With DFT-LDA, we obtain for SnGeSe<sub>4</sub> (P2<sub>1</sub>/c) (+1.6% axial strain in the [010] direction) an average volume per atom of 25 Å³ per atom. Calculations on Sb<sub>2</sub>GaP<sub>2</sub>As (Imm2) with GGA-PBEsol yield an average volume per atom of 21 Å³ per atom. Calculations on fcc YH<sub>2</sub> with PET-MAD-S 1.6 (machine-learned potential) yield an average volume per atom of 12 Å³ per atom. Measurements on it find a volume of 12.02 Å³/atom (diffraction). Calculations on the copper chromium oxide CuCrO<sub>2</sub> (R-3m) with CHGNet 0.3.0 (machine-learned potential) (remark: not the ground state) yield an average volume per atom of 11 Å³ per atom. As measured, it has a volume of 10.91 Å³/atom (diffraction). Calculations on the indium gallium nitride InGaN<sub>2</sub> (P3m1) (-3% axial strain in the [11-20] direction) with GFN1-xTB (tight binding) yield an average volume per atom of 15 Å³ per atom. Calculations on the lead titanium oxide PbTiO<sub>3</sub> (Amm2) with GGA-PBE yield an average volume per atom of 13 Å³ per atom. Experiment gives PbTiO3 (P4mm) a volume of 12.68 Å³/atom (298 K, diffraction). With GGA-PBEsol, we obtain for the strontium zinc arsenide SrZn<sub>2</sub>As<sub>2</sub> (P4/nmm) an average volume per atom of 21 Å³ per atom. With GGA-PBE, we obtain for the magnesium niobium carbide MgNbC<sub>2</sub> (P4/mmm) an average volume per atom of 11 Å³ per atom. With GGA-PBEsol, we obtain for W<sub>2</sub>Nb<sub>2</sub>CN (P4mm) an average volume per atom of 13 Å³ per atom. With r²SCAN, we obtain for TaNb2C3 (Immm) (-1.5% uniaxial strain along [001]) an average volume per atom of 11 Å³ per atom. Calculations on SnGe<sub>3</sub>Se<sub>2</sub>Te<sub>2</sub> (C2/m) with GGA-PBEsol yield an average volume per atom of 25 Å³ per atom. Calculations on the indium gallium tungsten selenide In<sub>7</sub>GaWSe<sub>7</sub> (P3m1) with vdW-DF-C09 yield an average volume per atom of 27 Å³ per atom. Calculations on PbHgS2 (R3m) with vdW-DF-cx yield an average volume per atom of 30 Å³ per atom. With PBE+U, we obtain for the gadolinium rhodium arsenide Gd<sub>2</sub>Rh<sub>12</sub>As<sub>7</sub> (P-3) an average volume per atom of 16 Å³ per atom. Calculations on the silver palladium germanide Ag<sub>2</sub>PdGe (P3m1) (under 5 GPa pressure) with PET-MAD-S 1.6 (machine-learned potential) yield an average volume per atom of 16 Å³ per atom. Calculations on SiGe (Pmna) with GFN1-xTB (tight binding) yield an average volume per atom of 23 Å³ per atom. With GFN1-xTB (tight binding), we obtain for anatase TiO2 (I41/amd) (+1% uniaxial strain along [110]) an average volume per atom of 10 Å³ per atom. Measurements on unstrained TiO2 (I41/amd) find a volume of 11.36 Å³/atom (diffraction). Calculations on the indium chromium fluoride InCrF<sub>4</sub> (P-43m) with CHGNet 0.3.0 (machine-learned potential) yield an average volume per atom of 19 Å³ per atom. With GGA-PBE, we obtain for the lithium scandium sulfide LiScS<sub>2</sub> (R-3m) (-3% (0001) biaxial strain) an average volume per atom of 17 Å³ per atom. With GGA-PBE, we obtain for In2PBi (R3m) an average volume per atom of 33 Å³ per atom. Calculations on tetragonal strontium ruthenium tin oxide (Sr2RuSnO6) (I4/m) (under biaxial strain of -0.8% in the (001) plane) with GGA-PBEsol yield an average volume per atom of 13 Å³ per atom. Calculations on the lanthanum lutetium oxide LaLuO<sub>3</sub> (P3m1) (+1.2% (0001) biaxial strain) with TPSS yield an average volume per atom of 15 Å³ per atom. With GGA-PBEsol, we obtain for the zirconium tantalum titanium silicide ZrTaTi<sub>2</sub>Si<sub>4</sub> (Pmm2) an average volume per atom of 15 Å³ per atom. With GGA-PBEsol, we obtain for the lead hafnium titanium oxide Pb<sub>2</sub>HfTiO<sub>6</sub> (P4mm) an average volume per atom of 13 Å³ per atom. With GGA-PBE, we obtain for HgInGaTe4 (I-4) (+1.5% biaxial strain in the (001) plane) an average volume per atom of 36 Å³ per atom. With GGA-PBE, we obtain for the Co-Pt-Cu compound CoPtCu (I4mm) an average volume per atom of 13 Å³ per atom. With MACE-MPA-0 (machine-learned potential), we obtain for the tin oxide SnO<sub>2</sub> (P3<sub>1</sub>21) an average volume per atom of 19 Å³ per atom. Experiment gives SnO2 (P42/mnm) a volume of 11.92 Å³/atom (diffraction). With SevenNet-0 (machine-learned potential), we obtain for zinc-blende InN an average volume per atom of 16 Å³ per atom. As measured, InN (P63mc) has a volume of 15.39 Å³/atom (diffraction). With SevenNet-0 (machine-learned potential), we obtain for the indium aluminum zinc oxide InAlZnO<sub>4</sub> (R3m) (-1% (0001) biaxial strain) an average volume per atom of 12 Å³ per atom. Calculations on cubic K2SnBr6 (Fm-3m) with GGA-PBE yield an average volume per atom of 36 Å³ per atom. Calculations on the yttrium bromide YBr<sub>3</sub> (Pm-3m) with GGA-PBEsol yield an average volume per atom of 42 Å³ per atom. Calculations on AlGa<sub>5</sub>P<sub>4</sub>As<sub>2</sub> (Cm) with PET-OMat-S (machine-learned potential) yield an average volume per atom of 22 Å³ per atom.